Simulation summary

Sr8YV3O16 [P4/m] by r2SCAN+U => bulk elastic modulus 125 GPa
HfRe6Zn2Zr3 [No. 156] by r2SCAN meta-GGA => bulk elastic modulus 215 GPa
Ba4TiIr2O12 [R-3m] by r2SCAN meta-GGA => bulk elastic modulus 119 GPa
AsCu2K [No. 141] by r2SCAN+rVV10 => bulk elastic modulus 41 GPa
Ti5Mn4 [P-31m] by GGA-PBEsol => bulk elastic modulus 185 GPa
CoHPd2Tl [No. 47] by r2SCAN meta-GGA => bulk elastic modulus 141 GPa
La4Li6NaO24V8 [No. 25] by r2SCAN meta-GGA => bulk elastic modulus 174 GPa
Co13O16 [No. 166] by r2SCAN+U => bulk elastic modulus 184 GPa
Y2BiCl [P63/mmc] by r2SCAN meta-GGA => bulk elastic modulus 55 GPa
Na3SbTeSe3 [R3m] by r2SCAN+rVV10 => bulk elastic modulus 22 GPa
CsCl-type rubidium fluoride by r2SCAN meta-GGA => bulk elastic modulus 37 GPa [experiment: RbF (cubic, Fm-3m): bulk modulus = 27.3 GPa (single crystal, 295 K, from single-crystal elastic constants)]
C14 ZrAl2 [P63/mmc] by r2SCAN meta-GGA => bulk elastic modulus 122 GPa
BaFe2O6Te [No. 36] by r2SCAN meta-GGA => bulk elastic modulus 76 GPa
Fe3NbO6 [No. 9] by r2SCAN meta-GGA => bulk elastic modulus 154 GPa
Cs2NiO3 [No. 63] by r2SCAN meta-GGA => bulk elastic modulus 32 GPa
BaCoN [No. 62] by r2SCAN meta-GGA => bulk elastic modulus 54 GPa
W3BC2 [P-6m2] by r2SCAN meta-GGA => bulk elastic modulus 365 GPa
Co2Cu4K2S5 [No. 139] by GGA-PBEsol => bulk elastic modulus 56 GPa
Ge3Ir2Te3 [No. 148] by r2SCAN+rVV10 => bulk elastic modulus 110 GPa
NbTi2V [No. 44] by r2SCAN meta-GGA => bulk elastic modulus 121 GPa
Sc2Zr2Ta7C9 [R-3m] by r2SCAN meta-GGA => bulk elastic modulus 258 GPa
AlCu5F24Sc2 [No. 10] by r2SCAN+U => bulk elastic modulus 60 GPa
beta-Bi2Rh by r2SCAN+rVV10 => bulk elastic modulus 48 GPa
AuSnTcTeTh2 [No. 160] by r2SCAN meta-GGA => bulk elastic modulus 103 GPa
MnBe3 [Pm-3m] by r2SCAN meta-GGA => bulk elastic modulus 123 GPa
cuprous ferrite [No. 156] by r2SCAN+U => bulk elastic modulus 122 GPa [experiment: CuFeO2 (3-layer polytype, R-3m): bulk modulus = 156 GPa (powder, high-pressure XRD to 10 GPa)]
CaCoHSi [No. 129] by r2SCAN meta-GGA => bulk elastic modulus 71 GPa
MgO25Ti14 [No. 1] by r2SCAN+U => bulk elastic modulus 179 GPa
hohmannite (Fe2O(SO4)2·8H2O) by r2SCAN+U+rVV10 => bulk elastic modulus 35 GPa
CrO6RhSb [No. 102] by r2SCAN+U => bulk elastic modulus 233 GPa
AuPd4V2 [No. 12] by r2SCAN meta-GGA => bulk elastic modulus 170 GPa
InO4Os [No. 13] by r2SCAN meta-GGA => bulk elastic modulus 193 GPa